Formula & Symmetry & Case & experiment & Theory & Lattice thermal conductivity along the c axis at 300 K (BTE, HSE06) [W/m-K] \\
\hline
Ta2O5 & C2/c & temperature: 300 & Ta2O5 (phase not stated): thermal conductivity = 0.2 W/(m K) (thin film coating, photothermal displacement) & DFT-HSE06 & 3.00 \\
GaBP$_{2}$ & #122 & temperature: 300 & - & DFT-HSE06 & 69.12 \\
Bi$_{5}$V$_{3}$O$_{15}$ & #1 & temperature: 300 & - & DFT-HSE06 & 0.90 \\
KNaAu$_{2}$O$_{4}$ & #12 & temperature: 300 & - & DFT-HSE06 & 2.58 \\
Zn$_{5}$Ga$_{12}$O$_{2}$N$_{14}$ & #44 & temperature: 300 & - & DFT-HSE06 & 51.42 \\
BePtS$_{2}$ & #115 & temperature: 300 & - & DFT-HSE06 & 19.44 \\
Al$_{9}$Sb$_{5}$Te$_{6}$ & #25 & temperature: 300 & - & DFT-HSE06 & 2.25 \\
Be$_{3}$TeSe$_{2}$ & #9 & temperature: 300 & - & DFT-HSE06 & 45.19 \\
Ba$_{2}$RuO$_{5}$ & #107 & temperature: 300 & - & DFT-HSE06 & 1.36 \\
GeSiO$_{4}$ & #82 & temperature: 300 & - & DFT-HSE06 & 8.37 \\
delafossite CuScO2 & R-3m & temperature: 300, grain: 20 & - & DFT-HSE06 & 47.09 \\
KZnGa$_{3}$P$_{4}$ & #156 & temperature: 300 & - & DFT-HSE06 & 2.47 \\
GaAl3P4 & P3m1 & temperature: 300, grain: 20 & - & DFT-HSE06 & 38.31 \\
Mg2Sc3AlS8 & R-3m & temperature: 300 & - & DFT-HSE06 & 8.84 \\
Cs$_{2}$Cd$_{3}$Te$_{4}$ & #72 & temperature: 300 & - & DFT-HSE06 & 0.23 \\
rutile GeO2 & P42/mnm & temperature: 300 & GeO2 (P42/mnm): thermal conductivity = 52.9 W/(m K) (film, 1100 nm, along c, 300 K, time-domain thermoreflectance) & DFT-HSE06 & 62.85 \\